DFT results

r²SCAN+rVV10 predicts that Zn5TeSe4 (R3m) has an E_form of -0.8 eV atom⁻¹.

r²SCAN+rVV10 gives palladium lead germanide (Pd2Pb2Ge) (I4/mmm) an E_form of -0.2 eV atom⁻¹.

DFT-r2SCAN gives B4AsP3 (I-42m) an E_form of -0.4 eV atom⁻¹.

r²SCAN+rVV10 predicts that barium zinc phosphide (Ba2ZnP2) (Ibam) has an E_form of -1.1 eV atom⁻¹.

DFT-r2SCAN gives copper gallium sulfide (Cu5Ga3S7) (Cm) an E_form of -0.6 eV atom⁻¹.

DFT-r2SCAN gives half-Heusler LuNiSb an E_form of -1.0 eV atom⁻¹.

r²SCAN+rVV10 predicts that Ca2ZnO2Cl2 (I4/mmm) has an E_form of -2.6 eV atom⁻¹.

DFT-r2SCAN predicts that the Dy-Tl compound Dy5Tl3 (I4/mcm) (treated as non-magnetic) has an E_form of -0.4 eV atom⁻¹.

DFT-PBEsol predicts that hexagonal Ti6Sn5 has an E_form of -0.4 eV atom⁻¹.

DFT-r2SCAN gives rhenium phosphide (ReP2) (Pnnm) an E_form of -0.3 eV atom⁻¹.

r²SCAN+rVV10 gives RaPTe3 (P2_1/c) an E_form of -0.8 eV atom⁻¹.

DFT-r2SCAN gives LuNiGa5 (P4/mmm) an E_form of -0.5 eV atom⁻¹.

DFT-r2SCAN predicts that BaMgAg2 (Cmcm) has an E_form of -0.2 eV atom⁻¹.

r²SCAN+U predicts that KVTeO6 (P3) has an E_form of -1.8 eV atom⁻¹.

DFT-r2SCAN gives the Sc-Ni compound ScNi (Pnma) (treated as non-magnetic) an E_form of -0.4 eV atom⁻¹. Experiment gives ScNi (Pm-3m) a formation enthalpy of -89.4 kJ/mol (powder, direct synthesis calorimetry).

DFT-HSE06 gives thallium aluminum oxide (TlAlO2) (R32) an E_form of -2.2 eV atom⁻¹.

r²SCAN+rVV10 predicts that Ga4AlAs5 (Cmc21) has an E_form of -0.5 eV atom⁻¹.

DFT-PBE gives the Cs-Cu-Au compound CsCu4Au6 (P4/mmm) an E_form of -0.1 eV atom⁻¹.

r²SCAN+U gives strontium cobalt vanadium oxide (Sr2CoVO6) (Fm-3m) an E_form of -2.5 eV atom⁻¹.

DFT-r2SCAN predicts that UGaSi (Imma) has an E_form of -0.4 eV atom⁻¹.

r²SCAN+rVV10 gives Rb2GeS3 (C2/m) an E_form of -1.1 eV atom⁻¹.

r²SCAN+D4 gives HfS2 (hafnium disulfide) (P6_3mc) an E_form of -1.8 eV atom⁻¹.

r²SCAN+rVV10 gives lithium osmium oxide (Li4OsO6) (C2/m) an E_form of -1.7 eV atom⁻¹.

r²SCAN+rVV10 predicts that thorium cobalt silicide (ThCoSi3) (I4mm) has an E_form of -0.7 eV atom⁻¹.